With GGA-PBEsol, we obtain for K₂ZrTeO₆ (Fm3̄m) a Poisson's ratio from the Hill-averaged bulk and shear moduli of 0.227, an aggregate compressional wave velocity V_P of 7.852 km/s, a polycrystalline shear wave velocity of 4.668 km/s and a Debye temperature from elastic constants of 654.4 K.
Calculations on Sc₄BSe₃ (Cmmm) with r2SCAN+D3(BJ) yield a formation enthalpy of -1.62 eV per atom.
Calculations on InAlGa₂S₆ (Cm) with HSE06 hybrid DFT yield a lowest zone-center optical phonon frequency (negative if imaginary) of 23.35 cm⁻¹.
With PET-OMAD-S (machine-learned potential), we obtain for K2C4N4IBr (C2/m) a formation enthalpy of 0.08 eV per atom.
With HSE06 hybrid DFT, we obtain for SrCO3 (R3m) an atomic volume of 13.1 Å3/atom. Experiment gives SrCO3 (Pnma) a volume of 12.76 Å³/atom (diffraction).
Calculations on CaMnSe2O8 (C2/m) with HSE06 hybrid DFT yield a net magnetization of 0.42 μB/atom.
With PET-OMat-S+D3(BJ) (machine-learned potential), we obtain for K₂MgH₄ (I4/mmm) a formation enthalpy of -0.33 eV per atom.
Calculations on CsAuH₃ (I4/mmm) with r2SCAN meta-GGA yield a mean high-frequency relative permittivity of 3.936, a long-wavelength index of refraction (isotropic average) of 1.984 and a birefringence n_∥ − n_⊥ relative to the optic axis of -0.099.
With DFT-LDA, we obtain for Cs₂MgZnSTe₂ (Cm) a theoretical minimum direct band gap of 1.857 eV.
With HSE06 hybrid DFT, we obtain for Ni₂AuCu₃ (P4/mmm) an elastic stiffness coefficient c33 of 178.8 GPa, an elastic stiffness coefficient c44 of 104.5 GPa and a Poisson's ratio from the Hill-averaged bulk and shear moduli of 0.367.
Calculations on Ti₄GaSn (P6̄m2) with HSE12s yield a theoretical VBM–CBM gap of 0.00 eV.
With r2SCAN meta-GGA, we obtain for MgCdZnSeS2 (C2) a static dielectric constant κ of 8.3.
Calculations on Ti4PtZn (Cmmm) with WC yield a theoretical VBM–CBM gap of 0.00 eV.
Calculations on Au3GaAlSb5 (R3m) with PET-OMAD-S (machine-learned potential) yield an isotropic shear modulus μ (Hill approximation) of 7.09 GPa, a VRH Young's modulus of 20.42 GPa, an elastic stiffness coefficient c11 of 70.51 GPa, an elastic stiffness coefficient c12 of 43.21 GPa, an elastic stiffness coefficient c13 of 56.23 GPa and an elastic stiffness coefficient c33 of 75.61 GPa.
Calculations on elemental chlorine (Cl) (P2₁/c) (under 4.5 GPa) with HSE06+D3 yield a lowest zone-center optical phonon frequency (negative if imaginary) of 101.3 cm⁻¹.
Calculations on VNbSiGe (Pmm2) with r2SCAN meta-GGA yield a formation enthalpy of -0.23 eV per atom.